First-principles data

PET-OMAD-S (machine-learned potential) predicts that cubic PbTlI3 [No. 221] has a shear modulus (VRH average) of 4.89 GPa, a Young's modulus (Voigt–Reuss–Hill average) of 13.53 GPa, an elastic constant C11 of 49.52 GPa, an elastic constant C12 of 4.57 GPa, an elastic constant C44 of 0.35 GPa and a ν_VRH of 0.385.
SevenNet-0 (machine-learned potential) predicts that tetragonal Co2BaPAs [No. 107] has a lowest Γ-point phonon frequency excluding acoustic modes (imaginary reported as negative) of 73.13 cm⁻¹.
Measurements on Pd (Fm-3m) at ambient pressure find a volume of 14.71 Å³/atom (diffraction). PBE gives cubic Pd [No. 225] (external pressure of 1.5 GPa) an average volume per atom of 15.3 Å³ per atom.
WC gives TaVC2 [R-3m] a density of states N(E) averaged over approximately EF ± 0.2 eV of 0.401 states/eV per atom and an average Fermi velocity of 5.007 10⁵ m/s.
rev-vdW-DF2 gives TiMo3Se4Te4 [Pm] (-1.2% biaxial strain in the (001) plane) a largest Ti–ligand distance in the first coordination shell of 2.772 Å and a lattice strain Δd/d0 of the (001) planes of 1.043 %.
PBEsol predicts that monoclinic HgC2Se2 [No. 7] has a directionally averaged hole effective mass (harmonic mean) of 0.995 mₑ.
When NiSi (Pnma) is measured, the formation enthalpy is -86.3 kJ/mol. MACE-MPA-0 (machine-learned potential) gives ε-FeSi-type NiSi an enthalpy of formation of -0.46 eV/atom.
PBE gives NiCuIn [P63/mmc] a density of states N(E) averaged over approximately EF ± 0.2 eV of 0.483 states/eV per atom.